First-principles data

[r2SCAN+D4] tetragonal LaOCl [P4/nmm]: average volume per atom = 19.5 Å^3/atom; vs experimental value: volume = 19.46 Å³/atom (diffraction)
[r2SCAN+rVV10] orthorhombic Ti2CdO5 [No. 63]: net magnetization = 0.00 μB/atom
[PBEsol, Reuss's bound at 300 K] tetragonal Ba2KSbO [No. 123]: PBEsol-calculated K_Reuss at 300 K = 37 GPa
[r2SCAN+rVV10] SrIF [P4/nmm]: average volume per atom = 26.4 Å^3/atom
[r²SCAN] tetragonal PbPdK [No. 129]: density = 6.31 g cm⁻³, energy above the convex hull of competing phases = 9 meV/atom, atomisation energy per atom = 2.92 eV per atom, DOS at the Fermi level = 0.33 per eV per atom
[r²SCAN] rhombohedral Rb2MgC2O6 [No. 166]: density = 3.63 g cm⁻³, atomisation energy per atom = 5.25 eV per atom
[GGA-PBEsol] orthorhombic CrScC2 [No. 59]: bulk modulus K = 219 GPa
[r²SCAN] LaEu3Pd4 [Im-3m]: average volume per atom = 23.6 Å^3/atom
[GGA-PBEsol] trigonal NbZr2CN2 [No. 156]: average volume per atom = 11.6 Å^3/atom
[G0W0@r2SCAN] cubic PtLaSb [No. 216], start: r²SCAN: G0W0-corrected r2SCAN minimum direct band gap = 0.62 eV, lowest direct bandgap relative to the fundamental bandgap (one-shot GW from r2SCAN) = 0.00 eV
[r²SCAN] cubic ordered Mg0.5Zn0.5Ga3 [No. 225]: density = 6.08 g cm⁻³, energy above the convex hull of competing phases = 108 meV/atom, atomisation energy per atom = 2.48 eV per atom, DOS at the Fermi level = 0.30 per eV per atom
[r2SCAN+rVV10] trigonal Zr2CaI4Cl2 [No. 164]: average volume per atom = 29.7 Å^3/atom
[DD-r2SCANH with spin-orbit coupling] monoclinic ZnC4O4 [No. 12]: computed bandgap energy = 3.98 eV
[r²SCAN] PdSb2 [Fm-3m]: formation enthalpy = -0.22 eV per atom
[r2SCAN+rVV10] monoclinic PbO [No. 11]: average volume per atom = 19.4 Å^3/atom; vs experimental value: PbO (P4/nmm): volume = 19.64 Å³/atom (2 K, diffraction)
[HSE] trigonal CsBiS2O8 [No. 147]: computed smallest valence-to-conduction band separation at the same k-point = 6.11 eV